We ran DFT (PBE) on corundum-type Ti2O3 in R-3c and found that its isotropic modulus of rigidity is 86.8 GPa, its tensile modulus (isotropic) is 229 GPa, its ν (polycrystalline) is 0.320, its elastic stiffness c11 is 330 GPa, its elastic stiffness c12 is 157 GPa and its elastic stiffness c13 is 158 GPa. As measured, it has a shear modulus of 94.5 GPa and a Poisson's ratio of 0.303 (α-Al2O3 type, 300 K, Hill average of single-crystal constants, ultrasonic pulse). When β-HfB2O5 is calculated with vdW-DF-cx, the isotropic modulus of rigidity is 143 GPa, the tensile modulus (isotropic) is 356 GPa, the ν (polycrystalline) is 0.245, the elastic stiffness c11 is 404 GPa, the elastic stiffness c12 is 144 GPa and the elastic stiffness c13 is 110 GPa. When RbTiO(PO4) in Pna21 is calculated with HSE06+D3, the isotropic modulus of rigidity is 58.2 GPa, the tensile modulus (isotropic) is 145 GPa, the ν (polycrystalline) is 0.245, the elastic stiffness c11 is 178 GPa, the elastic stiffness c12 is 46.5 GPa and the elastic stiffness c13 is 51.1 GPa. We ran optB88-vdW on α-BeH2 in Ibam and found that its isotropic modulus of rigidity is 25.4 GPa, its tensile modulus (isotropic) is 57.4 GPa, its ν (polycrystalline) is 0.130, its elastic stiffness c11 is 48.9 GPa, its elastic stiffness c12 is 1.3 GPa and its elastic stiffness c13 is 2.3 GPa. When CsCl-type cesium iodide is calculated with r2SCANh, the isotropic modulus of rigidity is 7.25 GPa, the tensile modulus (isotropic) is 18.0 GPa, the ν (polycrystalline) is 0.244, the elastic stiffness c11 is 23.8 GPa, the elastic stiffness c12 is 5.7 GPa and the elastic stiffness c13 is 5.7 GPa. Measurements on CsI (Pm-3m) find a shear modulus of 7.3 GPa (CsCl type), a Young's modulus of 18 GPa (cubic, polycrystal, 293 K), a Poisson's ratio of 0.255 (CsCl type, 286 K, Hill average of single-crystal elastic constants, ultrasonic pulse), a C11 of 24.46 GPa (CsCl type, single crystal, 298 K) and a C12 of 6.59 GPa (CsCl type, single crystal, 286 K, adiabatic). When YbAgGe in P-62m is calculated with revPBE+D3, the isotropic modulus of rigidity is 39.7 GPa, the tensile modulus (isotropic) is 102 GPa, the ν (polycrystalline) is 0.286, the elastic stiffness c11 is 121 GPa, the elastic stiffness c12 is 46.8 GPa and the elastic stiffness c13 is 67.4 GPa. As measured, it has a C11 of 61.8 GPa (hexagonal, single crystal, 4.2 K, zero field, ultrasonic phase comparison). When cadmium antimonide in Pbca, #61 is calculated with rVV10, the isotropic modulus of rigidity is 16.6 GPa, the tensile modulus (isotropic) is 43.8 GPa, the ν (polycrystalline) is 0.316, the elastic stiffness c11 is 55.5 GPa, the elastic stiffness c12 is 30.8 GPa and the elastic stiffness c13 is 26.8 GPa. When cubic Laves phase NbCr2 is calculated with PBE+D3, the isotropic modulus of rigidity is 66.2 GPa, the tensile modulus (isotropic) is 182 GPa, the ν (polycrystalline) is 0.375, the elastic stiffness c11 is 321 GPa, the elastic stiffness c12 is 204 GPa and the elastic stiffness c13 is 204 GPa. When NbCr2 (Fd-3m) is measured, the shear modulus is 79.6 GPa (experiment quoted from Chu et al. 1995), the Young's modulus is 220 GPa (Laves) and the Poisson's ratio is 0.34 (experiment quoted from Chu et al. 1995). We ran vdW-DF2 on rock-salt AgCl in Fm-3m and found that its isotropic modulus of rigidity is 7.96 GPa, its tensile modulus (isotropic) is 22.3 GPa, its ν (polycrystalline) is 0.402, its elastic stiffness c11 is 50.9 GPa, its elastic stiffness c12 is 31.6 GPa and its elastic stiffness c13 is 31.6 GPa. When it is measured, the shear modulus is 8.1 GPa (rocksalt), the Young's modulus is 19.98 GPa (face centered cubic), the Poisson's ratio is 0.41 (cerargyrite), the C11 is 60.1 GPa (NaCl type, single crystal, 298 K) and the C12 is 36 GPa (NaCl structure). We ran optB86b-vdW on zinc-blende copper(I) iodide and found that its isotropic modulus of rigidity is 14.1 GPa, its tensile modulus (isotropic) is 38.2 GPa, its ν (polycrystalline) is 0.355, its elastic stiffness c11 is 54.4 GPa, its elastic stiffness c12 is 38.5 GPa and its elastic stiffness c13 is 38.5 GPa. Measurements on CuI (F-43m) find a C11 of 45.1 GPa (sphalerite) and a C12 of 30.7 GPa (sphalerite). When gray antimony (Sb) is calculated with vdW-DF2, the isotropic modulus of rigidity is 11.1 GPa, the tensile modulus (isotropic) is 28.2 GPa, the ν (polycrystalline) is 0.269, the elastic stiffness c11 is 59.4 GPa, the elastic stiffness c12 is 19.6 GPa and the elastic stiffness c13 is 14.8 GPa. Measurements on it find a shear modulus of 19.6 GPa (A7), a Young's modulus of 77.9 GPa (298 K), a Poisson's ratio of 0.251, a C11 of 101.3 GPa (single crystal, 295 K), a C12 of 34.5 GPa (single crystal, 295 K) and a C13 of 26.1 GPa (trigonal, single crystal, 293 K). When LiGdF4 in I41/a is calculated with RPBE, the isotropic modulus of rigidity is 28.8 GPa, the tensile modulus (isotropic) is 75.4 GPa, the ν (polycrystalline) is 0.309, the elastic stiffness c11 is 100 GPa, the elastic stiffness c12 is 41.6 GPa and the elastic stiffness c13 is 47.3 GPa. We ran HSE06+D3 on half-Heusler HfCoSb and found that its isotropic modulus of rigidity is 106 GPa, its tensile modulus (isotropic) is 264 GPa, its ν (polycrystalline) is 0.248, its elastic stiffness c11 is 346 GPa, its elastic stiffness c12 is 88.7 GPa and its elastic stiffness c13 is 88.7 GPa. Measurements on it find a Young's modulus of 192 GPa (sound velocities). We ran BLYP on AgAuTe4 in P2/c and found that its isotropic modulus of rigidity is 10.4 GPa, its tensile modulus (isotropic) is 25.9 GPa, its ν (polycrystalline) is 0.241, its elastic stiffness c11 is 39.6 GPa, its elastic stiffness c12 is 10.5 GPa and its elastic stiffness c13 is 15.0 GPa. We ran LAK on NaCl-type ytterbium telluride and found that its isotropic modulus of rigidity is 29.8 GPa, its tensile modulus (isotropic) is 71.6 GPa, its ν (polycrystalline) is 0.202, its elastic stiffness c11 is 99.2 GPa, its elastic stiffness c12 is 10.5 GPa and its elastic stiffness c13 is 10.5 GPa. We ran PBE0 on chromia in R-3c, #167 and found that its isotropic modulus of rigidity is 127 GPa, its tensile modulus (isotropic) is 323 GPa, its ν (polycrystalline) is 0.276, its elastic stiffness c11 is 387 GPa, its elastic stiffness c12 is 158 GPa and its elastic stiffness c13 is 176 GPa. As measured, Cr2O3 (R-3c) has a shear modulus of 123.2 GPa (eskolaite, single crystal, 298 K, isotropic average), a Young's modulus of 276 GPa (probably elevated), a Poisson's ratio of 0.276 (α-Al2O3 type (trigonal), single crystal, 293 K, Hill average, ultrasonic pulse), a C11 of 374 GPa (eskolaite, 298 K), a C12 of 148 GPa (eskolaite, 298 K) and a C13 of 175 GPa (single crystal). We ran revPBE on jadarite NaLiHSiB3O8 and found that its isotropic modulus of rigidity is 33.3 GPa, its tensile modulus (isotropic) is 80.9 GPa, its ν (polycrystalline) is 0.214, its elastic stiffness c11 is 113 GPa, its elastic stiffness c12 is 20.1 GPa and its elastic stiffness c13 is 8.1 GPa. When PrRu4P12 in Im-3 is calculated with optB88-vdW, the isotropic modulus of rigidity is 99.6 GPa, the tensile modulus (isotropic) is 247 GPa, the ν (polycrystalline) is 0.239, the elastic stiffness c11 is 289 GPa, the elastic stiffness c12 is 91.6 GPa and the elastic stiffness c13 is 91.6 GPa. When mercury telluride in F-43m, #216 is calculated with LAK, the isotropic modulus of rigidity is 13.2 GPa, the tensile modulus (isotropic) is 35.1 GPa, the ν (polycrystalline) is 0.327, the elastic stiffness c11 is 43.7 GPa, the elastic stiffness c12 is 28.9 GPa and the elastic stiffness c13 is 28.9 GPa. When it is measured, the shear modulus is 14.7 GPa, the Young's modulus is 39.4 GPa (290 K, Hill average from single-crystal stiffnesses), the Poisson's ratio is 0.344 (isotropic average of measured elastic constants), the C11 is 54.8 GPa (zincblende, 290 K) and the C12 is 36.6 GPa (cubic). We ran PBE0 on Ca5(PO4)3F in P63/m and found that its isotropic modulus of rigidity is 42.2 GPa, its tensile modulus (isotropic) is 109 GPa, its ν (polycrystalline) is 0.293, its elastic stiffness c11 is 140 GPa, its elastic stiffness c12 is 40.9 GPa and its elastic stiffness c13 is 66.0 GPa. As measured, Ca5(PO4)3F (P63/m) has a shear modulus of 46.4 GPa (apatite, powder, natural mineral, isotropic compact, extrapolated from high pressure to full density, ultrasonic wave propagation), a Young's modulus of 120 GPa (single crystal), a Poisson's ratio of 0.27 (fluorapatite, isotropic polycrystalline average), a C11 of 139 GPa (apatite), a C12 of 44.5 GPa (fluorapatite, sonic velocity) and a C13 of 63.11 GPa (ultrasonic). We ran rVV10 on hcp ruthenium and found that its isotropic modulus of rigidity is 186 GPa, its tensile modulus (isotropic) is 461 GPa, its ν (polycrystalline) is 0.241, its elastic stiffness c11 is 539 GPa, its elastic stiffness c12 is 173 GPa and its elastic stiffness c13 is 160 GPa. Measurements on it find a shear modulus of 172 GPa, a Young's modulus of 414 GPa (annealed), a Poisson's ratio of 0.25 (hcp, 298 K, annealed), a C11 of 576.3 GPa, a C12 of 187.4 GPa (hexagonal, single crystal, 293 K, ultrasonic) and a C13 of 168.2 GPa (hcp, single crystal, 298 K, adiabatic). When alpha-WB in I41/amd is calculated with r2SCAN+rVV10, the isotropic modulus of rigidity is 225 GPa, the tensile modulus (isotropic) is 561 GPa, the ν (polycrystalline) is 0.246, the elastic stiffness c11 is 606 GPa, the elastic stiffness c12 is 246 GPa and the elastic stiffness c13 is 243 GPa. As measured, WB (β, orthorhombic Bf CrB-type, Cmcm) has a Young's modulus of 608 GPa. We ran HSE06 hybrid DFT on fcc silver and found that its isotropic modulus of rigidity is 26.1 GPa, its tensile modulus (isotropic) is 71.2 GPa, its ν (polycrystalline) is 0.363, its elastic stiffness c11 is 105 GPa, its elastic stiffness c12 is 77.4 GPa and its elastic stiffness c13 is 77.4 GPa. In experiments on it, the shear modulus is 30.3 GPa (fcc), the Young's modulus is 75.8 GPa (fcc, average), the Poisson's ratio is 0.37 (fcc, annealed), the C11 is 124 GPa (fcc, 298 K) and the C12 is 93.67 GPa (fcc, single crystal, 300 K). When K2SO4 in Pnma is calculated with rev-vdW-DF2, the isotropic modulus of rigidity is 18.7 GPa, the tensile modulus (isotropic) is 47.4 GPa, the ν (polycrystalline) is 0.267, the elastic stiffness c11 is 64.6 GPa, the elastic stiffness c12 is 22.3 GPa and the elastic stiffness c13 is 20.8 GPa. Experiment gives it a shear modulus of 17.4 GPa, a Young's modulus of 44.1 GPa and a Poisson's ratio of 0.27.